DFT results

Formula, Symmetry, System, observed, Functional, Remark, V/N [Å^3/atom]
monoclinic Zr2HfS3Te3, "Cm, #8", -, -, r2SCAN+D3(BJ), -, 27
monoclinic Sc4STe5, "C2/m, #12", -, -, HSE06, -, 28
monoclinic V2ZrHfC2N2, "C2/m, #12", -, -, r²SCAN, -, 11
rhombohedral GdKTe2, "R-3m, #166", -, volume 35.66 Å³/atom (diffraction), SevenNet-0 (machine-learned potential), -, 37
orthorhombic Nb6PbSe16, "Amm2, #38", -, -, SevenNet-l3i5 (machine-learned potential), -, 27
MnNi5Ga6, Immm, -, -, PET-OMat-S (machine-learned potential), not the ground state, 12
chalcopyrite CdGeAs2, "I-42d, #122", -, -, MACE-MPA-0 (machine-learned potential), -, 26
cubic CuCo4Se8, "F-43m, #216", -0.5% biaxial strain in the (111) plane, -, PET-OMat-S (machine-learned potential), -, 19
cubic Pd2La2O7, "Fd-3m, #227", -, -, PBEsol, -, 13
rhombohedral Mn2Sb3, "R-3c, #167", -, -, PBEsol, -, 20
MnZrF6, R-3, -, -, HSE06, doubtful, 18
rhombohedral CrMo2Zr2C5, "R3m, #160", -, -, PBEsol, -, 11
NbWSe4, Cm, -, -, r2SCAN+rVV10, -, 21
rhombohedral Sn4Ir2Mn, "R-3m, #166", -, -, PBEsol, not the ground state, 19
rhombohedral Ca6Sr, "R-3, #148", -, -, HSEsol, -, 45
orthorhombic Au3SrBa, "Amm2, #38", at 6 GPa, -, MACE-MPA-0 (machine-learned potential), -, 27